Computed values

| Compound | Symmetry | System | experiment | Functional | Remark | Result |
|---|---|---|---|---|---|---|
| MgRuIn | Amm2 | under biaxial strain of -2.4% in the (001) plane | - | hybrid DFT (HSE06) | doubtful: the average over energy may be far from the value at the Fermi level itself, and can even change the other way | density of states within about 0.2 eV of the Fermi level 0.281 states/eV per atom |
| Nb<sub>3</sub>Co<sub>4</sub>Al | P4/mmm | - | - | MS0 | - | density of states within about 0.2 eV of the Fermi level 0.377 states/eV per atom |
| BaPdAgGa | R3m | - | - | DFT-PBEsol | - | density of states within about 0.2 eV of the Fermi level 0.580 states/eV per atom; mean Fermi velocity 5.205 10⁵ m/s; shear modulus (Hill average) 19.87 GPa; Young's modulus (Hill average) 53.09 GPa; elastic constant C11 101.6 GPa; elastic constant C12 50.66 GPa |
| Cu<sub>4</sub>TeSe<sub>5</sub> | I4/m | - | - | r2SCAN+D3(BJ) | - | density of states within about 0.2 eV of the Fermi level 0.513 states/eV per atom |
| SrAuGa<sub>6</sub> | P4/mmm | - | - | DFT (r2SCAN) | - | density of states within about 0.2 eV of the Fermi level 0.262 states/eV per atom |
| A15 Ta<sub>3</sub>Sn | - | pressurized to 8 GPa | - | LAK | - | density of states within about 0.2 eV of the Fermi level 0.982 states/eV per atom |
| KHgBr<sub>3</sub> | Pm-3m | - | - | DFT-PBEsol | - | density of states within about 0.2 eV of the Fermi level 0.174 states/eV per atom |
| Ca<sub>2</sub>MgAuN | P4/mmm | using the Ca<sub>2</sub>MgZnN cell parameters | - | SOGGA | - | density of states within about 0.2 eV of the Fermi level 0.537 states/eV per atom; shear modulus (Hill average) 34.86 GPa; Young's modulus (Hill average) 87.47 GPa; elastic constant C11 112.0 GPa; elastic constant C12 21.84 GPa; elastic constant C13 36.51 GPa |
| SnCdSeTe | R3m | using the SnGeSeTe cell parameters | - | hybrid DFT (HSE06) | - | density of states within about 0.2 eV of the Fermi level 0.062 states/eV per atom |
| Co4STe3 | P4mm | - | - | TPSS | - | density of states within about 0.2 eV of the Fermi level 1.055 states/eV per atom |
| CaMg<sub>2</sub>Ir | Cmcm | under biaxial strain of +0.5% in the (001) plane | - | DFT (r2SCAN) | - | density of states within about 0.2 eV of the Fermi level 0.386 states/eV per atom; energy relative to the unstrained cell 0.302 meV/atom; mean in-plane stress, positive in tension 0.465 GPa |
| Ni<sub>5</sub>Cu<sub>3</sub> | Cmmm | - | - | hybrid DFT (HSE06) | doubtful: it relaxed to a cell whose proportions differ from the given one's by over 8% | density of states within about 0.2 eV of the Fermi level 0.308 states/eV per atom; spin polarisation near the Fermi level -27.28 %; largest spin moment on one atom 0.926 μB |
| Al<sub>3</sub>As<sub>2</sub>Sb | Immm | - | - | DFT (LDA) | - | density of states within about 0.2 eV of the Fermi level 0.341 states/eV per atom |
| Mg<sub>3</sub>NbAu<sub>4</sub> | P4/mmm | (001) biaxial strain, ε<sub>∥</sub> = +2%, ε<sub>⊥</sub> = 0 | - | hybrid DFT (HSE06) | - | density of states within about 0.2 eV of the Fermi level 0.379 states/eV per atom; energy relative to the unstrained cell 9.231 meV/atom; mean in-plane stress, positive in tension 4.071 GPa |
| La<sub>2</sub>PdCuO<sub>6</sub> | R-3 | - | - | DFT (r2SCAN) | - | density of states within about 0.2 eV of the Fermi level 0.403 states/eV per atom |
| TiPt<sub>8</sub> | I4/mmm | uniaxially strained by +1% along [001] | - | DFT (LDA) | - | density of states within about 0.2 eV of the Fermi level 0.941 states/eV per atom |
| Ni<sub>2</sub>AgSn | Ama2 | pressurized to 8 GPa | - | DFT-PBEsol | - | density of states within about 0.2 eV of the Fermi level 0.601 states/eV per atom |
| AlBSb2 | R3m | +1.5% biaxial strain in the (10-10) plane | - | DFT (r2SCAN) | - | density of states within about 0.2 eV of the Fermi level 0.023 states/eV per atom; energy relative to the unstrained cell 5.161 meV/atom; mean in-plane stress, positive in tension 2.295 GPa |
| Ti<sub>2</sub>CoNiSi<sub>2</sub> | R3m | under biaxial strain of +2% in the (0001) plane | - | TM | doubtful: the average over energy may be far from the value at the Fermi level itself, and can even change the other way | density of states within about 0.2 eV of the Fermi level 0.689 states/eV per atom |
| hexagonal zirconium ruthenium phosphide | - | under biaxial strain of -1% in the (11-20) plane | - | DFT (LDA) | doubtful: the average over energy may be far from the value at the Fermi level itself, and can even change the other way | density of states within about 0.2 eV of the Fermi level 0.634 states/eV per atom |
| Al2GaP2As | I4mm | +1.5% biaxial strain in the (110) plane, other dimensions held | - | DFT (r2SCAN) | - | density of states within about 0.2 eV of the Fermi level 0.403 states/eV per atom; energy relative to the unstrained cell 5.185 meV/atom; mean in-plane stress, positive in tension 3.198 GPa |
| Ru<sub>3</sub>B<sub>2</sub> | Imma | - | - | DFT (r2SCAN) | - | density of states within about 0.2 eV of the Fermi level 0.726 states/eV per atom |
| TiMn<sub>4</sub>Al | F-43m | under biaxial strain of -4.5% in the (111) plane | - | rSCAN | - | density of states within about 0.2 eV of the Fermi level 1.038 states/eV per atom; energy relative to the unstrained cell 58.04 meV/atom; mean in-plane stress, positive in tension -18.08 GPa |
| FeCo<sub>7</sub> | Cmmm | - | - | DFT-PBEsol | - | density of states within about 0.2 eV of the Fermi level 1.011 states/eV per atom; spin polarisation near the Fermi level -68.36 %; largest spin moment on one atom 2.528 μB; energy relative to the Fm-3m structure -0.28 meV/atom |
| Sc5RhAu4 | P4/mmm | - | - | hybrid DFT (HSE06) | - | density of states within about 0.2 eV of the Fermi level 0.402 states/eV per atom |
| MnFe<sub>3</sub>Pd<sub>3</sub>Ni | Pmm2 | under biaxial strain of +2.4% in the (001) plane | - | vdW-DF-cx | doubtful: the average over energy may be far from the value at the Fermi level itself, and can even change the other way | density of states within about 0.2 eV of the Fermi level 0.743 states/eV per atom |
| MoPd | Pmma | under biaxial strain of +4.5% in the (100) plane | - | DFT-PBEsol | - | density of states within about 0.2 eV of the Fermi level 0.871 states/eV per atom; mean Fermi velocity 3.333 10⁵ m/s; energy relative to the unstrained cell 76.68 meV/atom; mean in-plane stress, positive in tension 16.48 GPa |
| ScAuIn5 | P4/mmm | -3% uniaxial strain along [001], other dimensions held | - | hybrid DFT (HSE06) | - | density of states within about 0.2 eV of the Fermi level 0.326 states/eV per atom |
| Al<sub>2</sub>Cu | I4/mmm | - | - | r2SCAN+D3(BJ) | - | density of states within about 0.2 eV of the Fermi level 0.328 states/eV per atom; mean Fermi velocity 11.73 10⁵ m/s |
| Ca<sub>2</sub>Pd<sub>3</sub>As | R-3m | - | - | DFT (LDA) | - | density of states within about 0.2 eV of the Fermi level 0.434 states/eV per atom |
| NiAg<sub>2</sub>Cu<sub>4</sub> | R3m | - | - | OFR2 | - | density of states within about 0.2 eV of the Fermi level 0.449 states/eV per atom; spin polarisation near the Fermi level -11.06 %; largest spin moment on one atom 0.177 μB |
| CoPd | Pmma | -1.5% biaxial strain in the (001) plane | unstrained CoPd (alloy, Fm-3m): ordered moment 2 μB (for Co, neutron diffuse scattering) | DFT (LDA) | - | density of states within about 0.2 eV of the Fermi level 1.050 states/eV per atom; mean Fermi velocity 2.783 10⁵ m/s; spin polarisation near the Fermi level -74.53 %; largest spin moment on one atom 1.818 μB; energy relative to the unstrained cell 6.746 meV/atom; mean in-plane stress, positive in tension -6.325 GPa |